With PET-OMat-S (machine-learned potential), we obtain for Sr2ZnWO6 in Fm-3m, no. 225 a volume of 13 Å³ per atom. Experiment gives it a volume of 12.59 Å³/atom (diffraction).
With GGA-PBEsol, we obtain for MnSnCl6 in P312, no. 149 (lattice fixed to that of MgSnCl6) a shear modulus (Hill average) of 18.54 GPa, a Young's modulus (Hill average) of 47.52 GPa, an elastic constant C11 of 56.91 GPa, an elastic constant C12 of 23.41 GPa, an elastic constant C13 of 24.74 GPa and an elastic constant C33 of 67.44 GPa.
Calculations on C4H12Br6O4Ta2 in P-1, no. 2 (pressurized to 1.5 GPa) with LDA (remark: doubtful) yield a mean electron effective mass of 5.03 electron masses.
Calculations on KNCO in R3m, no. 160 with QSGW yield a calculated smallest direct gap of 9.036 eV.
With r²SCAN, we obtain for MgIrZn2O6 in R3 (remark: doubtful) a mean distance to the nearest neighbour of 1.956 Å, a shortest distance from Ir to its first shell of neighbours of 1.937 Å and a longest distance from Ir to its first shell of neighbours of 1.946 Å.
Calculations on WSSe in P3m1, no. 156 with r2SCAN+D3(BJ) yield a volume of 19 Å³ per atom.
Calculations on In2PbF4 in I4/mmm, no. 139 with LDA yield a mean electron effective mass of 0.26 electron masses.
With HSE06+D3, we obtain for Ga3Se2S in P3m1, no. 156 a calculated band gap of 2.0 eV.
Calculations on BaAg2GeSe3S in Cm, no. 8 ((010) biaxial strain, ε = -0.75%) with r²SCAN yield a longest distance from Ag to its first shell of neighbours of 2.749 Å and a strain normal to the (010) plane of 0.620 %.
With PET-OMat-S+D3(BJ) (machine-learned potential), we obtain for InGaAl3Sb5 in Cm, no. 8 ((001) biaxial strain, ε = +0.8%) a volume of 30 Å³ per atom.
Calculations on TaMoFe4 in P-3m1, no. 164 ((0001) biaxial strain, ε = +2.4%) with EAM (force field) yield a volume of 13 Å³ per atom.
With r²SCAN, we obtain for Sr4In2Zn6Sn3Ge5 in Fmm2, no. 42 ((001) biaxial strain, ε = -0.75%) a volume of 23 Å³ per atom.
Calculations on Ba3SiS in Imma, no. 74 with r²SCAN yield a bulk modulus of 28 GPa.
With LAK, we obtain for SbBi3 in Im-3m, no. 229 a reflectance at 589 nm of 97.28 %, a refractive index at 589 nm of 0.185, an extinction coefficient at 589 nm of 5.085, a refractive index at 193 nm of 2.154 and an extinction coefficient at 193 nm of 1.065.
Calculations on NiB4 in R-3m, no. 166 ((0001) biaxial strain, ε = +1.6%) with r²SCAN yield a lattice constant a of 2.949 Å, a lattice constant c of 14.81 Å, a density of 4.551 g/cm³, a mean distance to the nearest neighbour of 1.752 Å, a shortest distance from Ni to its first shell of neighbours of 2.039 Å and a longest distance from Ni to its first shell of neighbours of 2.094 Å.
Calculations on PbFe4As10O22 in P-1, no. 2 ((001) biaxial strain, ε = -1%) with r2SCAN+rVV10 (remark: not the ground state) yield a calculated band gap of 1.0 eV.